With DFT (r2SCAN), we obtain for DyPt4In4 (space group P63/mmc, hexagonal) (remark: 4f levels left out) a calculated electronic band gap of 0.0 eV.
Calculations on ilmenite-type zinc metagermanate (space group R-3, rhombohedral) with hybrid DFT (HSE06) yield a calculated electronic band gap of 4.5 eV.
Calculations on calcium ferrite-type strontium scandate with DD-RSH-CAM with spin-orbit coupling yield a calculated electronic band gap of 6.5 eV.
With DD-r²SCANH with spin-orbit coupling, we obtain for SrNb6O16 (space group Amm2) a calculated electronic band gap of 3.6 eV.
Calculations on PtSi3P2 (space group P1, triclinic) with HSE06 with spin-orbit coupling yield a calculated electronic band gap of 1.0 eV.
With r²SCAN+U, we obtain for LaCoTeO6 (space group P-31c, trigonal) a calculated electronic band gap of 3.2 eV.
With hybrid DFT (HSE06), we obtain for ZrNb3O6 (space group R-3) a calculated electronic band gap of 1.9 eV.
Calculations on Hf4C3O (space group R-3m, rhombohedral) with DFT (r2SCAN) yield a calculated electronic band gap of 0.0 eV.
With hybrid DFT (HSE06), we obtain for Pb3O4 (lead(II,IV) oxide) (space group Pbam, orthorhombic) a calculated electronic band gap of 1.9 eV. Measurements on Pb3O4 (red lead, P42/mbc) find a band gap of 2.25 eV.
Calculations on TmMoO4Cl (space group C2/m, monoclinic) with hybrid DFT (HSE06) (remark: 4f levels left out) yield a calculated electronic band gap of 3.7 eV.
Calculations on Sc2NiAs (space group P21/m, monoclinic) with r²SCAN+rVV10 yield a calculated electronic band gap of 0.0 eV.
Calculations on CdGeTeO6 (space group P312, trigonal) with DD-RSH-CAM with spin-orbit coupling yield a calculated electronic band gap of 5.3 eV.
With G0W0 with spin-orbit coupling, we obtain for Ca3Zr2O7 (space group Cmc21, orthorhombic) a calculated electronic band gap of 6.3 eV.
Calculations on ordered Ba0.5Ca0.5TiO3 (space group I4mm, tetragonal) with r²SCANh yield a calculated electronic band gap of 3.3 eV.
With hybrid DFT (HSE06), we obtain for SiTe (silicon monotelluride) (space group R-3m, rhombohedral) a calculated electronic band gap of 0.0 eV. Measurements on SiTe (amorphous) find an optical gap of 1.24 eV (mobility edge to mobility edge transition, pump-probe reflectivity).
Calculations on TbHBr2 (space group P63/mmc) with hybrid DFT (HSE06) (remark: 4f levels left out) yield a calculated electronic band gap of 4.7 eV.
Calculations on BiTeCl (space group P63mc) with hybrid DFT (HSE06) yield a calculated electronic band gap of 1.8 eV. In the lab, BiTeCl (P63mc) shows a band gap of 0.7 eV (polar hexagonal layered, optical spectroscopy).
Calculations on AgHg2BS4 (space group Pmn21) with hybrid DFT (HSE06) yield a calculated electronic band gap of 1.7 eV.
With r²SCAN+U, we obtain for KNiIO6 (potassium nickel(IV) periodate) (space group P312, trigonal) a calculated electronic band gap of 2.0 eV.
Calculations on CaAsP2 (space group P-1) with hybrid DFT (HSE06) yield a calculated electronic band gap of 0.4 eV.
Calculations on Ta7Mo5 (space group Cmmm, orthorhombic) with DFT (r2SCAN) yield a calculated electronic band gap of 0.0 eV.
Calculations on ZnTa2O6 (zinc tantalate) (space group Pbcn, orthorhombic) with hybrid DFT (HSE06) yield a calculated electronic band gap of 4.8 eV. In experiments on it, the band gap is 4.36 eV.
Calculations on Ag2CdSiSeS3 (space group Cm, monoclinic) with hybrid DFT (HSE06) yield a calculated electronic band gap of 1.9 eV.
With hybrid DFT (HSE06), we obtain for BiRhTe (space group P213) a calculated electronic band gap of 0.4 eV.
With hybrid DFT (HSE06), we obtain for NaCaYMoO6 (space group P21, monoclinic) a calculated electronic band gap of 4.1 eV.
Calculations on Sr7Mo4O19 (space group C2/m, monoclinic) with r²SCANh yield a calculated electronic band gap of 3.3 eV.
With DFT (r2SCAN), we obtain for Cd6PtO8 (space group Fm-3m, cubic) a calculated electronic band gap of 0.2 eV.
With hybrid DFT (HSE06), we obtain for CsAlTiO4 (space group Imm2, orthorhombic) a calculated electronic band gap of 5.8 eV.
Calculations on ordered Sr0.5Ca0.5CdO2 (space group Cmmm, orthorhombic) with hybrid DFT (HSE06) yield a calculated electronic band gap of 1.5 eV.
With HSE06+D3, we obtain for kesterite Ag2ZnSiS4 a calculated electronic band gap of 3.0 eV. As measured, Ag2ZnSiS4 (Pc) has an optical gap of 3.28 eV (at an unstated temperature, by diffuse reflectance spectroscopy).
With hybrid DFT (HSE06), we obtain for Ca2HfO4 (space group Pbam) a calculated electronic band gap of 5.5 eV.
With r²SCAN+U, we obtain for double perovskite CaMnTi2O6 (space group P42mc, tetragonal) a calculated electronic band gap of 1.7 eV.